First-principles data

HfPtS2Se2 in C2/m was studied in r2SCAN+rVV10, where its lowest Γ-point phonon frequency excluding acoustic modes (imaginary reported as negative) equals -69.82 cm^-1.
Within WC, tetragonal Au3BiS4 in I-42m is found to have a calculated energy band gap of 0.00 eV.
Within optB88-vdW, stannite Cu2ZnSiTe4 in I-42m is found to have a lowest Γ-point phonon frequency excluding acoustic modes (imaginary reported as negative) of 51.05 cm^-1.
Within AM05, NbTiN in P4/nmm is found to have a volume of 12.7 Å^3/atom.
Within PET-OMAD-S (machine-learned potential), orthorhombic In3AlAs2Sb2 in Fmm2 (remark: without LO-TO splitting) is found to have a highest optical phonon frequency at Γ of 312 cm^-1.
Within DFT-LDA, trigonal MgPb2SSe2 in P-3m1 is found to have a heat of formation of -0.86 eV/atom.
Ta4W in R-3m was studied in DFT (PBEsol), where its DOS near E_F (about ±0.2 eV) equals 1.071 states/eV per atom.
In the lab, unstrained Nb (Im-3m) shows a volume of 18.56 Å³/atom (diffraction). Within r2SCAN+rVV10, ω-niobium (uniaxially strained by -1.5% along [1-100]) is found to have a volume of 18.4 Å^3/atom.
Within SG4, hexagonal LiZr3 in P63/mmc is found to have a volume of 20.6 Å^3/atom.
Within DFT (PBEsol), K2PdS2 in Cmc21 is found to have a lowest Γ-point phonon frequency excluding acoustic modes (imaginary reported as negative) of 24.37 cm^-1, an orientationally averaged electronic relative permittivity ε_r,∞ of 5.614 and a long-wavelength refractive index n_∞ averaged over polarisation directions of 2.369.
Within TM, tetragonal Fe2CuAl3 in P4/mmm (uniaxially strained by -1.5% along [110]) is found to have a net magnetic moment μ of 0.04 μ_B/atom.
orthorhombic NbTi3Si2Ge2 in Pmmm was studied in r2SCAN meta-GGA, where its DOS near E_F (about ±0.2 eV) equals 0.548 states/eV per atom.